First-principles data

Calculations on Al2VO5 (Cmcm) with HSE06, on the structure from r2SCAN+U yield an electronic permittivity of 3.92.
Calculations on CaRuO3 (Pnma) with r²SCAN yield a volume of 11 Å³/atom. Experimentally, CaRuO3 (Pnma) has a volume of 11.29 Å³/atom (diffraction).
Calculations on ErCu2Ga2 (I4/mmm, No. 139) with r²SCAN yield a ratio of the second-greatest to the greatest of the three principal plasma energies of 0.82, a share of sunlight that a flat surface absorbs of 33 %, a transmittance of daylight through a film 10 nm thick of 50 %, a plasmonic quality −ε1/ε2 at 633 nm of 1.21, a reflectance at 633 nm of 71 % and a contrast of the reflectance between polarisations at 633 nm of 15 points.
Calculations on the (10-13) facet of BaCu$_2$SnS$_4$ (No. 152) with r2SCAN+rVV10 (remark: may be polar) yield a surface energy of 0.7 J/m2.
Calculations on K3Ca2Cl7 (Cmc21) with r²SCAN yield a shear modulus of 8.9 GPa and a Young's modulus of 23.5 GPa.
With r2SCAN+rVV10, we obtain for Sr2La2MgTi3O12 (P1) a shear modulus of 89 GPa and a Young's modulus of 228 GPa.
With r2SCAN+U, we obtain for the (111) surface of Cs2KMoF6 (Fm-3m) (remark: may be polar) a surface energy of 0.6 J/m2.
With r²SCAN, we obtain for Nb$_3$GaN (No. 63) (remark: without scattering by electrons; metallic, and in good metals electrons carry most of the heat; the lattice part leaves out scattering by electrons, so may be too high) a lattice thermal conductivity along a at 300 K by the Boltzmann equation in r2SCAN of 19.74 W/(m K), a lattice thermal conductivity along b at 300 K by the Boltzmann equation in r2SCAN of 11.57 W/(m K), a lattice thermal conductivity along c at 300 K by the Boltzmann equation in r2SCAN of 16.15 W/(m K), a mean lattice thermal conductivity with one isotope of each element at 300 K by the Boltzmann equation in r2SCAN of 15.98 W/(m K) and a lattice thermal conductivity in its best direction at 300 K by the Boltzmann equation in r2SCAN of 19.74 W/(m K).
Calculations on Zr$_4$Rh$_7$Ge$_6$ (No. 229) with r²SCAN yield an energy of formation of -0.9 eV/atom.
Calculations on Pr$_2$Pt$_4$Al$_3$ (No. 64) with r²SCAN (remark: 4f moments left out) yield a net moment of 0.0 μB/atom.
With HSE, we obtain for TiSi$_2$O$_6$ (No. 5) a calculated band gap of 6.2 eV.
Calculations on the (0001) facet of KHf$_3$Te$_6$ (No. 164) with r²SCAN yield a surface energy of 0.0 J/m2.
With r2SCAN+rVV10, we obtain for CoSn$_4$ (No. 125) (remark: the magnetic order is undecided) a largest atomic moment of 0.22 μB, a magnetisation of 0.02 T, a size of the spin polarisation at Fermi level of 4 % and a lead of parallel spins over the best other order of 0.1 meV per magnetic atom.
With r2SCAN+rVV10, we obtain for Na$_4$SnO$_3$ (No. 9) a density of 3.30 g/cm³, an energy above competing phases of -22 meV/atom and a cohesive energy of 3.63 eV/atom.
With r²SCAN, we obtain for ZrNi3Zn9 (C2/m) a volume of 14 Å³/atom.
Calculations on HgGa$_4$As$_4$S (No. 160) with r²SCAN yield a lattice thermal conductivity along a at 300 K by the Boltzmann equation in r2SCAN of 8.05 W/(m K), a lattice thermal conductivity along b at 300 K by the Boltzmann equation in r2SCAN of 8.05 W/(m K), a lattice thermal conductivity along c at 300 K by the Boltzmann equation in r2SCAN of 1.90 W/(m K), a free path beyond which half of the heat is carried at 300 K by the Boltzmann equation in r2SCAN of 26.2 nm, a mean lattice thermal conductivity with one isotope of each element at 300 K by the Boltzmann equation in r2SCAN of 6.08 W/(m K) and a share of the heat-carrying phonons' scattering that is by four-phonon collisions at 300 K by the Boltzmann equation in r2SCAN of 19.0 %.
With r2SCAN+rVV10, we obtain for the (111) surface of double perovskite Cs2AgAsCl6 (Fm-3m) a surface energy of 0.3 J/m2.
Calculations on SrY2O4 (Cmcm) with Boltzmann equation in r2SCAN yield a share of the lattice thermal conductivity that is tunnelling between modes at 300 K by the Boltzmann equation in r2SCAN of 4.36 %, a ratio of the best direction's lattice thermal conductivity to the worst's at 300 K by the Boltzmann equation in r2SCAN of 1.85, a lattice thermal conductivity in its worst direction at 300 K by the Boltzmann equation in r2SCAN of 6.11 W/(m K), a mean width of the phonons, as a share of their frequency, at 300 K by the Boltzmann equation in r2SCAN of 1.79 % and a mean lattice thermal conductivity in r2SCAN at 300 K of 8.28 W/(m K). As measured, SrY2O4 (Pnma) has a thermal conductivity of 7.6 W/(m K) (polycrystal, 99% dense, 300 K, laser flash with DSC heat capacity).
With r²SCAN, we obtain for the (21-30) facet of ordered Mg$_{0.125}$Zn$_{0.875}$O (No. 156) a surface energy of 1.2 J/m2.
Calculations on the (20-21) facet of Sr$_2$Au$_3$In$_4$ (No. 189) with r²SCAN yield a surface energy of 0.8 J/m2.
Calculations on Ca$_2$La$_2$MgTi$_3$O$_{12}$ (No. 1) with HSE yield a calculated least direct gap of 3.97 eV, a calculated band gap with spin-orbit coupling of 3.95 eV, a density of 5.10 g/cm³ and an energy above competing phases of 14 meV/atom.
With r²SCAN, we obtain for CsAu3Ga2 (Pnma) an energy of formation of -0.4 eV/atom.
With r²SCAN, we obtain for Lu$_5$SbTe$_5$ (No. 12) an energy of formation of -1.4 eV/atom.
With r²SCAN, we obtain for α-SrSi$_2$ a bulk modulus of 64 GPa. Experimentally, it has a bulk modulus of 50.3 GPa (SrSi2 type).